DFT results

crystal, symmetry, case, functional, remark, maximum zone-center phonon frequency (no LO-TO splitting) [cm^-1], measured
BiTe, Fm-3m, +1% biaxial strain in the (110) plane, PET-OMAD-S (machine-learned potential), without LO-TO splitting, 111, "BiTe (P-3m1): highest zone-centre phonon 128 cm⁻¹ (film, Raman at room temperature)"
FeB-type titanium monosilicide, -, "ε_[010] = +1.5%, uniaxial", r2SCAN, without LO-TO splitting, 453, -
Sb2Te3 (antimony telluride), R-3m, biaxially strained by -1.5% in the (0001) plane, PBE+D3(BJ), without LO-TO splitting, 171, "unstrained Sb2Te3 (rhombohedral layered tetradymite type, R-3m): highest zone-centre phonon 165.3 cm⁻¹ (single crystal, 300 K, Raman spectroscopy)"
NaKH2, P4/mmm, sheared by +4.5% between the [110] and [001] axes, RPBE+D3, without LO-TO splitting, 759, -
SrCdZnAs2, P3m1, -, r2SCAN+D4, without LO-TO splitting, 192, -
Ba2LaTaO6, R-3, +1.5% biaxial strain in the (0001) plane, r2SCAN, without LO-TO splitting, 767, -
anti-CdCl2-type cesium oxide, -, biaxially strained by -1.2% in the (0001) plane, r2SCAN+D3(BJ), without LO-TO splitting, 292, -
NbTa3Se10, Cm, -, MACE-MPA-0 (machine-learned potential), without LO-TO splitting, 259, -
Ge4SSe2Te, Pm, -, LDA, without LO-TO splitting, 298, -
MoTaC2, P4/mmm, at the lattice parameters of TaNbC2, PBEsol, without LO-TO splitting, 582, -
hexagonal cadmium telluride, -, -, PBE, without LO-TO splitting, 135, CdTe (F-43m): highest zone-centre phonon 141 cm⁻¹ (Raman scattering)
WSiO4, I41md, -, PBEsol, without LO-TO splitting, 910, -
MoZr2Ti2C5, R3m, -, MACE-MPA-0 (machine-learned potential), without LO-TO splitting, 649, -
alpha-zirconium, -, "biaxially strained by -3.6% in the (0001) plane, cell otherwise fixed", LDA, without LO-TO splitting, 202, -
Sn5Pb5S6Te4, Cm, -, PET-OMAD-S (machine-learned potential), without LO-TO splitting, 202, -
BiNaO2, C2/c, -, MACE-MPA-0 (machine-learned potential), without LO-TO splitting, 439, -